Computed values

formula	symmetry	case	functional	result	experiment
hexagonal gallium phosphide	-	-	PET-MAD-S 1.6+D3(BJ) (machine-learned potential)	directionally averaged lattice thermal conductivity κL at 300 K 107.9 W/(m·K); basal-plane (⊥ c) lattice thermal conductivity at T = 300 K 110.4 W/(m·K); κL along the c axis at 300 K 102.8 W/(m·K); isotopically pure lattice thermal conductivity κ_pure at 300 K, averaged over x, y and z 118.2 W/(m·K)	GaP (F-43m): thermal conductivity 1.11 W/(cm K) (275 K); GaP (cubic, F-43m): thermal conductivity 77 W/(m K) (300 K); GaP (zincblende, F-43m): thermal conductivity 77 W/(m K) (298 K)
rhombohedral LiScS2 (lithium scandium sulfide)	R-3m	P = 8 GPa	PET-OMat-S (machine-learned potential)	directionally averaged lattice thermal conductivity κL at 300 K 8.793 W/(m·K); basal-plane (⊥ c) lattice thermal conductivity at T = 300 K 10.53 W/(m·K); κL along the c axis at 300 K 5.330 W/(m·K); isotopically pure lattice thermal conductivity κ_pure at 300 K, averaged over x, y and z 8.906 W/(m·K)	-
hexagonal diamond silicon	-	P = 4 GPa	PET-OMat-S (machine-learned potential)	directionally averaged lattice thermal conductivity κL at 300 K 113.2 W/(m·K); basal-plane (⊥ c) lattice thermal conductivity at T = 300 K 114.7 W/(m·K); κL along the c axis at 300 K 110.0 W/(m·K); isotopically pure lattice thermal conductivity κ_pure at 300 K, averaged over x, y and z 119.2 W/(m·K)	Si (Fd-3m) at ambient pressure: thermal conductivity 150 W/(m K) (bulk); Si (diamond, Fd-3m) at ambient pressure: thermal conductivity 1.5 W/(cm K); Si (fcc, Fd-3m) at ambient pressure: thermal conductivity 148 W/(m K) (298 K)
trigonal Al2 As3 B1	P3m1	[1-100]–[0001] shear strain: +3.6%	PET-MAD-S 1.6 (machine-learned potential)	directionally averaged lattice thermal conductivity κL at 300 K 44.47 W/(m·K); basal-plane (⊥ c) lattice thermal conductivity at T = 300 K 45.76 W/(m·K); κL along the c axis at 300 K 41.88 W/(m·K); isotopically pure lattice thermal conductivity κ_pure at 300 K, averaged over x, y and z 44.70 W/(m·K)	-
c-boron nitride	-	+1.2% uniaxial deformation along [110]	PET-OMat-S (machine-learned potential)	directionally averaged lattice thermal conductivity κL at 300 K 722.0 W/(m·K); isotopically pure lattice thermal conductivity κ_pure at 300 K, averaged over x, y and z 1501 W/(m·K)	unstrained BN (zinc blende, F-43m): thermal conductivity 7.4 W/(cm K) (300 K, highest experimentally achieved)
tetragonal C3 Si2 Ti1	I-4m2	(001) biaxial strain, ε = +0.5%	PET-OMAD-S (machine-learned potential)	directionally averaged lattice thermal conductivity κL at 300 K 113.3 W/(m·K); basal-plane (⊥ c) lattice thermal conductivity at T = 300 K 138.7 W/(m·K); isotopically pure lattice thermal conductivity κ_pure at 300 K, averaged over x, y and z 126.2 W/(m·K)	-
ilmenite cadmium titanate	-	-	PET-OMat-S (machine-learned potential)	directionally averaged lattice thermal conductivity κL at 300 K 4.313 W/(m·K); basal-plane (⊥ c) lattice thermal conductivity at T = 300 K 4.351 W/(m·K); κL along the c axis at 300 K 4.237 W/(m·K); isotopically pure lattice thermal conductivity κ_pure at 300 K, averaged over x, y and z 4.350 W/(m·K)	-
tetragonal Sc2InN3 (scandium indium nitride)	I4/mmm	(001) biaxial strain, ε = -0.75%	PET-OMat-S (machine-learned potential)	directionally averaged lattice thermal conductivity κL at 300 K 14.35 W/(m·K); basal-plane (⊥ c) lattice thermal conductivity at T = 300 K 16.76 W/(m·K); isotopically pure lattice thermal conductivity κ_pure at 300 K, averaged over x, y and z 14.36 W/(m·K)	-
cubic lithium oxide	Fm-3m	-	PET-OMAD-S (machine-learned potential)	directionally averaged lattice thermal conductivity κL at 300 K 18.05 W/(m·K); isotopically pure lattice thermal conductivity κ_pure at 300 K, averaged over x, y and z 18.57 W/(m·K)	-
MgCdS2	P-4m2	+1% biaxial strain in the (001) plane	PET-OMAD-S (machine-learned potential)	directionally averaged lattice thermal conductivity κL at 300 K 9.977 W/(m·K); basal-plane (⊥ c) lattice thermal conductivity at T = 300 K 11.13 W/(m·K); κL along the c axis at 300 K 7.666 W/(m·K); isotopically pure lattice thermal conductivity κ_pure at 300 K, averaged over x, y and z 10.26 W/(m·K)	-
cubic I1 K3 O1	Pm-3m	P = 2 GPa	PET-OMAD-S (machine-learned potential)	directionally averaged lattice thermal conductivity κL at 300 K 0.884 W/(m·K); isotopically pure lattice thermal conductivity κ_pure at 300 K, averaged over x, y and z 0.887 W/(m·K)	-
zinc-blende ZnS	F-43m	P = 6 GPa	GGA-PBEsol	directionally averaged lattice thermal conductivity κL at 300 K 43.54 W/(m·K); isotopically pure lattice thermal conductivity κ_pure at 300 K, averaged over x, y and z 52.33 W/(m·K)	ZnS (F-43m) at ambient pressure: thermal conductivity 27 W/(m K) (300 K)